Calculated properties

Within PBE, InGaAl₄N₆ (space group P3m1, no. 156) (+1.5% biaxial strain in (0001), no Poisson relaxation) is found to have a direction-averaged hole mass mh (harmonic mean) of 0.773 m₀.
Within LDA, potassium hydrogen fluoride (KHF₂) (space group I4/mcm, no. 140) (+1.5% uniaxial deformation along [100], cell otherwise fixed) (remark: doubtful) is found to have a direction-averaged hole mass mh (harmonic mean) of 4.482 m₀.
BaPbZr₂O₆ (space group Amm2, no. 38) was studied in PBE, where its direction-averaged hole mass mh (harmonic mean) equals 1.430 m₀.
Within r2SCAN, LuGa2AlO6 (space group R3) is found to have a direction-averaged hole mass mh (harmonic mean) of 2.740 m₀, a Hill-averaged shear modulus GH of 91.19 GPa, an isotropic Young's modulus in the Voigt–Reuss–Hill (VRH) scheme of 237.4 GPa, a C11 of 372.0 GPa and a C12 of 176.3 GPa.
2H-tungsten(IV) selenide (space group P6₃/mmc, no. 194) (under +1.5% shear between [11̄00] and [0001]) was studied in PBEsol, where its direction-averaged hole mass mh (harmonic mean) equals 0.832 m₀. When WSe2 (2H (Bernal-stacked) bilayer, P63/mmc) is measured, the hole mass is 0.38 m_e (few layers, 2 layers, scanning SET compressibility).
Within PBEsol, CsLuC₂O₆ (space group C2/c, no. 15) (+2% uniaxial deformation along [100], cell otherwise fixed) (remark: doubtful) is found to have a direction-averaged hole mass mh (harmonic mean) of 2.637 m₀.
NaLiS₂ (space group P6₃/mmc, no. 194) was studied in revTPSS, where its direction-averaged hole mass mh (harmonic mean) equals 0.790 m₀.
Within LDA, MgSn₃O₄ (space group Cm, no. 8) is found to have a direction-averaged hole mass mh (harmonic mean) of 2.160 m₀.
CsLiO (space group P6₃/mmc, no. 194) was studied in SCAN, where its direction-averaged hole mass mh (harmonic mean) equals 0.910 m₀.
Within PBE, InGaAl2S6 (space group R3) is found to have a direction-averaged hole mass mh (harmonic mean) of 0.649 m₀.
MgZn₂O₃ (space group C2/m, no. 12) (+1.6% axial strain in the [100] direction) was studied in LDA, where its direction-averaged hole mass mh (harmonic mean) equals 1.193 m₀, its elastic strain energy equals 1.730 meV per atom and its tension-positive uniaxial stress equals 3.637 GPa.
Within PBE, Cs₃PBr₆ (space group Fm3̄m, no. 225) is found to have a direction-averaged hole mass mh (harmonic mean) of 0.806 m₀.
Within PBE, Pb₂AlTaO₆ (space group P4/mmm, no. 123) is found to have a direction-averaged hole mass mh (harmonic mean) of 0.504 m₀.
HfGe₄SiN₈ (space group C2/m, no. 12) (-0.75% axial strain in the [001] direction) was studied in PBE, where its direction-averaged hole mass mh (harmonic mean) equals 0.464 m₀.
GeSiO4 (space group P63mc) was studied in AM05 (remark: doubtful), where its direction-averaged hole mass mh (harmonic mean) equals 1.714 m₀.
Within PBE, La₂PbSnO₆ (space group R3̄, no. 148) is found to have a direction-averaged hole mass mh (harmonic mean) of 1.944 m₀, a Hill-averaged shear modulus GH of 40.21 GPa, an isotropic Young's modulus in the Voigt–Reuss–Hill (VRH) scheme of 104.2 GPa, a C11 of 182.0 GPa and a C12 of 90.84 GPa.
SnGeSi₂O₈ (space group Cmmm, no. 65) (ε_biax = +0.8% in the (001) plane) was studied in RPBE+D3, where its direction-averaged hole mass mh (harmonic mean) equals 1.448 m₀.
ferroelectric LN (-3% axial strain in the [11̄00] direction) was studied in AM05, where its direction-averaged hole mass mh (harmonic mean) equals 1.894 m₀.
Within PBE, K2HgSiSe4 (space group I-4) (remark: doubtful) is found to have a direction-averaged hole mass mh (harmonic mean) of 2.147 m₀.
Within PBEsol, InY₂AlN₄ (space group P3m1, no. 156) (ε_biax = +1% in the (0001) plane) is found to have a direction-averaged hole mass mh (harmonic mean) of 1.957 m₀, an elastic strain energy of 1.325 meV per atom and a mean in-plane stress σ∥ (positive = tensile) of 1.425 GPa.
Within PBE, BaLa₃As₃S (space group P6̄m2, no. 187) is found to have a direction-averaged hole mass mh (harmonic mean) of 0.371 m₀.
Within r2SCAN, Zn₂CdSe₃ (space group Cmc2₁, no. 36) (at the lattice parameters of Zn₂CdS₃) is found to have a direction-averaged hole mass mh (harmonic mean) of 0.341 m₀.
GaAlSb₂ (space group Pmn2₁, no. 31) was studied in PBE, where its direction-averaged hole mass mh (harmonic mean) equals 0.077 m₀.
PbAl2ZrO6 (space group P4/mmm) (on the lattice of BaAl2ZrO6) was studied in PBEsol (remark: doubtful), where its direction-averaged hole mass mh (harmonic mean) equals 1.972 m₀.